Computed values

At the HSE06 hybrid DFT level, zinc-blende AlAs (space group F-43m) shows a calculated minimum direct band gap of 2.633 eV. Measurements on it find a smallest direct gap of 2.95 eV (cubic). At the DFT (PBEsol) level, the AlBN2 (11-20) surface (space group P3m1) (film thickness 8.6 Å) shows a calculated minimum direct band gap of 2.707 eV. According to HSE06@PBE, the HfSnO4 (100) surface (space group Cmmm) (film thickness 13.7 Å) has a calculated minimum direct band gap of 3.086 eV. At the HSE06 hybrid DFT level, a two-dimensional crystal of ZrSnS4 (space group P2/m) (thickness of 3 layers) shows a calculated minimum direct band gap of 1.711 eV. At the DFT (PBE) level, the CdHgSSe (11-20) surface (space group R3m) (film thickness 4.3 Å) shows a calculated minimum direct band gap of 1.540 eV. At the HSE06@PBE level, the theta-aluminium oxide (100) surface (film thickness 5.8 Å) shows a calculated minimum direct band gap of 6.017 eV. In experiments on bulk Al2O3 (α (sapphire), R-3c), the band gap is 8.8 eV. At the HSE06@PBE level, a (100) film of ZrO2 (about 8 Å thick, with Se for the outermost O) (remark: doubtful: the cells may differ in a second way, such as a distortion that only some of them made, so their differences needn't come from the stated change) shows a calculated minimum direct band gap of 3.345 eV. At the DFT (PBEsol) level, the (010) surface of Zn5S2Se2Te (space group Imm2) (6.0 Å film) (remark: doubtful: the cells may differ in a second way, such as a distortion that only some of them made, so their differences needn't come from the stated change) shows a calculated minimum direct band gap of 1.524 eV. According to HSE06@PBE, Ga2Te2ClI (space group P2/m) has a calculated minimum direct band gap of 2.391 eV. According to HSE06@PBE, the MgZn3S4 (11-20) surface (space group P3m1) (film thickness 9.6 Å) has a calculated minimum direct band gap of 3.929 eV. In the lab, Zn0.75Mg0.25S (alloy, P63mc) shows a band gap of 3.95 eV (film, 300 K, optical transmission). At the HSE06@PBE level, the (110) surface of zircon-type LuPO4 (space group I41/amd) (9.6 Å film) shows a calculated minimum direct band gap of 6.530 eV. As measured, bulk LuPO4 (I41/amd) has a band gap of 8.3 eV. At the DFT (PBE) level, the M-yttrium orthoniobate (010) surface (film thickness 10.9 Å) shows a calculated minimum direct band gap of 3.482 eV. Experiment gives bulk YNbO4 (monoclinic fergusonite, C2/c) a band gap of 4.56 eV (powder, 300 K, diffuse reflectance). At the DFT-LDA level, a two-dimensional crystal of stannous oxide (SnO) (space group Pnma) (1 layer thick) shows a calculated minimum direct band gap of 2.789 eV. Measurements on bulk SnO (P4/nmm) find a smallest direct gap of 2.27 eV. According to DFT-LDA, the 9R-zinc(II) sulfide (11-20) surface (space group R3m) (film thickness 3.7 Å) has a calculated minimum direct band gap of 2.986 eV. Measurements on bulk ZnS (β, F-43m) find a band gap of 3.6 eV (0 K). According to DFT (PBE), the B1 zinc(II) oxide (110) surface (film thickness 6.1 Å) (remark: doubtful: the gap is so narrow that the bands may be crossed or inverted) has a calculated minimum direct band gap of 0.039 eV. As measured, bulk ZnO (P63mc) has a band gap of 3.37 eV (300 K). At the PBE+D3(BJ) level, lanthanum oxyselenide (La2O2Se) (space group P-3m1) shows a calculated minimum direct band gap of 2.805 eV. According to HSE06 hybrid DFT, NbSe2Br2 (space group P-1) has a calculated minimum direct band gap of 1.790 eV. At the HSE06@PBE level, BaNCSCl (space group P21/m) shows a calculated minimum direct band gap of 5.380 eV. At the DFT (PBE) level, the Pb5SeTe4 (11-20) surface (space group R-3m) (film thickness 9.0 Å) shows a calculated minimum direct band gap of 1.057 eV. At the HSE06@PBE level, galena (lead sulphide) shows a calculated minimum direct band gap of 0.501 eV. In experiments on it, the smallest direct gap is 0.41 eV (rocksalt, 300 K, direct). According to DFT-LDA, MgZnO2 (space group Cm) has a calculated minimum direct band gap of 1.676 eV. Measurements on MgZnO2 (alloy, P63mc) find a band gap of 4.5 eV (film). According to WC, the anhydrous sodium sulfate-V (010) surface (film thickness 7.1 Å) has a calculated minimum direct band gap of 4.690 eV. According to DFT (PBEsol), the beta-mercuric sulfide (110) surface (film thickness 6.2 Å) has a calculated minimum direct band gap of 0.857 eV. When HgS (F-43m) is measured, the optical gap is 0.54 eV (film, absorption edge from transmission and reflection). At the HSE06 hybrid DFT level, the Cd3SSeTe (11-20) surface (space group P3m1) (film thickness 6.5 Å) shows a calculated minimum direct band gap of 2.424 eV. According to revPBE+D3, the wurtzite gallium(III) phosphide (10-10) surface (film thickness 10.1 Å) has a calculated minimum direct band gap of 1.666 eV. In the lab, GaP (wurtzite, P63mc) shows a band gap of 2.13 eV (nanostructure, 4 K). According to rVV10, a (100) slab of lithium calcium orthosilicate (Li2CaSiO4) (space group I-42m) (film thickness 12.6 Å) (remark: doubtful: the cell may not be fully relaxed) has a calculated minimum direct band gap of 3.548 eV. At the DFT (PBEsol) level, a (100) slab of lead disulfide (PbS2) (space group I4/mcm) (film thickness 12.1 Å) (remark: doubtful) shows a calculated minimum direct band gap of 0.623 eV. At the HSE06@PBE level, the Al2CS (11-20) surface (space group P3m1) (film thickness 3.5 Å) shows a calculated minimum direct band gap of 3.064 eV. According to HSE06 hybrid DFT, the SnSi2Ge3 (100) surface (space group I-4m2) (H-passivated thin film, t = 4.1 Å) has a calculated minimum direct band gap of 2.196 eV. At the DFT (PBEsol) level, a (001) slab of calcium acetylide (CaC2) (space group I4/mmm) (film thickness 15.8 Å) shows a calculated minimum direct band gap of 1.342 eV. At the HSE06@PBE level, a two-dimensional crystal of W2MoS3Se3 (space group Cm) (thickness of 2 layers) shows a calculated minimum direct band gap of 2.008 eV. At the HSE06@PBE level, 2H-cadmium(II) iodide shows a calculated minimum direct band gap of 3.447 eV. In the lab, CdI2 (P63mc) shows a smallest direct gap of 3.8 eV (at an unstated temperature, by optical reflectivity, on a single crystal).